Calculated properties

Task: estimate the PBEsol result for Cs2LiVS4 (Fddd) (-1.2% [010] uniaxial strain).
Answer: mean electron mass 1.52 electron masses

Task: estimate the r2SCAN result for Ba4Sc2Fe2O9 (Fmmm).
Answer: largest spin moment on one atom 3.440 μB

Task: estimate the GFN1-xTB (tight binding) result for 2H-WS2 (P63/mmc) (remark: doubtful: it relaxed to a cell whose proportions differ from the given one's by over 8%).
Answer: volume 17.1 Å³ per atom
Measurements on it find a volume of 17.68 Å³/atom (diffraction).

Q: What does LDA give for Ca2PBr (P-6m2)?
A: The elastic constant C33 is 132.3 GPa, the elastic constant C44 is 19.25 GPa and the Poisson's ratio (Hill average) is 0.364.

Q: What does r2SCAN give for ZrTi3Nb2N6 (P4/mmm)?
A: The volume is 10.4 Å³ per atom.

Task: estimate the non-SCC DFTB (tight binding) result for α-quartz SiO2 (P3221).
Answer: energy relative to the C2/c structure -3.39 meV/atom

Task: estimate the rSCAN result for ScVSe2Te2 (P-6m2) (+2% (0001) biaxial strain).
Answer: density of states within about 0.2 eV of the Fermi level 0.438 states/eV per atom, spin polarisation near the Fermi level 24.53 % and largest spin moment on one atom 1.266 μB

Task: estimate the vdW-DF result for PdCo2Ni (P21/m) (remark: doubtful: it includes the strain energy of another functional's geometry).
Answer: energy of formation 0.10 eV per atom

Task: estimate the r2SCAN+D3(BJ) result for GaAlP2 (P-4m2) (-1.6% (100) biaxial strain).
Answer: mean electron mass 0.39 electron masses

Task: estimate the rVV10 result for Si2CGe (P-6m2) (at 3 gigapascals).
Answer: calculated band gap 0.00 eV

Q: What does r2SCAN give for ThGa (Pm-3m)?
A: The volume is 25.3 Å³ per atom.
Experimentally, ThGa (Pnma) has a volume of 25.58 Å³/atom (diffraction).

Q: What does MS2 give for MnSiO3 (R-3)?
A: The net moment is 0.00 μB per atom.

Task: estimate the MACE-MPA-0 (machine-learned potential) result for BaSrHfPbO6 (Pmm2).
Answer: volume 15.3 Å³ per atom

Task: estimate the PBEsol result for PbCdSe2 (P3m1) (remark: without LO-TO splitting).
Answer: top optical phonon 180 cm⁻¹

Q: What does PBE give for Cd2HfSnO6 (R3)?
A: The energy of formation is -1.92 eV per atom.

Task: estimate the HSE06 result for pyrargyrite (Ag3SbS3) (R3c) (at 1.5 GPa).
Answer: calculated smallest direct gap 2.116 eV

Task: estimate the PBE result for InAu2Sb3 (P3m1).
Answer: volume 31.8 Å³ per atom

Task: estimate the WC result for A15 Nb3Pt (Pm-3n).
Answer: volume 17.0 Å³ per atom
In the lab, it shows a volume of 17.16 Å³/atom (diffraction).

Q: What does r2SCAN give for ZrTi2VSi4 (Pmmm) (at 6 gigapascals)?
A: The density of states within about 0.2 eV of the Fermi level is 0.521 states/eV per atom.

Task: estimate the PBE result for AgTl (P4/mmm).
Answer: volume 23.8 Å³ per atom

Task: estimate the r2SCAN result for SnSi6C7 (R3m) (-1% (0001) biaxial strain).
Answer: mean electron mass 0.40 electron masses

Task: estimate the PBEsol result for TaW2 (I4/mmm).
Answer: volume 16.3 Å³ per atom

Task: estimate the PBEsol result for Sr2TiHfO6 (I4/m) (remark: doubtful).
Answer: hole mass (harmonic mean over directions) 1.885 m_e

Task: estimate the PBE result for Mo3WS8 (Imm2) (+1.5% [001] uniaxial strain).
Answer: calculated band gap 0.80 eV